| Formula | Space group | Method | Result | lab value |
|---|---|---|---|---|
| TlNO₂ | Cmc2₁ | PBEsol | magnetization M 0.00 μB per atom | - |
| BaB₂O₂F₄ | C2 | PBE | magnetization M 0.00 μB per atom | - |
| lead zinc gallium oxide PbZn₃Ga₂O₈ | C2/m | r²SCAN | formation energy -1.64 eV atom⁻¹ | - |
| KNaGdTaO₅ | P4/nmm | r²SCAN | formation energy -2.97 eV atom⁻¹ | - |
| manganese vanadium oxide MnV₂O₆ | P2₁/c | r2SCAN+U | computed Eg^dir 0.45 eV | MnV2O6 (C2/m): smallest direct gap 1.44 eV (powder, diffuse reflectance) |
| EuPt₂In intermetallic | Cmcm | PBE | largest local moment 6.61 μ_B; net magnetization 0.00 T; absolute value of the spin polarization at EF 0.0 %; energy of the lowest non-ferromagnetic order relative to the ferromagnetic state -3 meV per magnetic atom | - |
| GaPO4 | C2 | r²SCAN | density 2.67 g/cm3; E_coh 5.21 eV atom⁻¹ | GaPO4 (trigonal (quartz form), P3121): density 3.54 g/cm³ (X-ray density) |
| scandium rhodium silver boride Sc₂Rh₅AgB₂ | Cmmm | r²SCAN | density 8.65 g/cm3; E_hull (compound itself excluded from the hull) 71 meV/atom; E_coh 5.73 eV atom⁻¹; DOS at the Fermi level 0.06 per eV per atom | - |
| AgGaP₂Se₆ | P3̄1c | HSE06 | computed energy band gap 1.44 eV | AgGaP2Se6 (α, orthorhombic, Pbca): band gap 2.6 eV |
| Co(OH)₃·H₂O | P2₁ | r2SCAN+U+rVV10 | cell volume per atom 6.9 Å^3/atom | - |
| manganese iron iridium boride Mn₂Fe₂Ir₄B | P4/mmm | r²SCAN | magnetization M 0.00 μB per atom | - |
| P₂O₅ | P321 | r2SCAN+rVV10 | magnetization M 0.00 μB per atom | - |
| LiMnOF | P3m1 | r2SCAN+U | density 3.29 g/cm3; E_hull (compound itself excluded from the hull) 116 meV/atom | - |
| CuAlGe₂P₄ | I4̄ | r2SCAN+rVV10 | magnetization M 0.00 μB per atom | - |
| Li3FeF6 | C2/m | r²SCAN | magnetization M 0.00 μB per atom | - |
| potassium nickel cobalt fluoride K₂Ni₂CoF₉ | P3m1 | r2SCAN+U | magnetization M 0.00 μB per atom | - |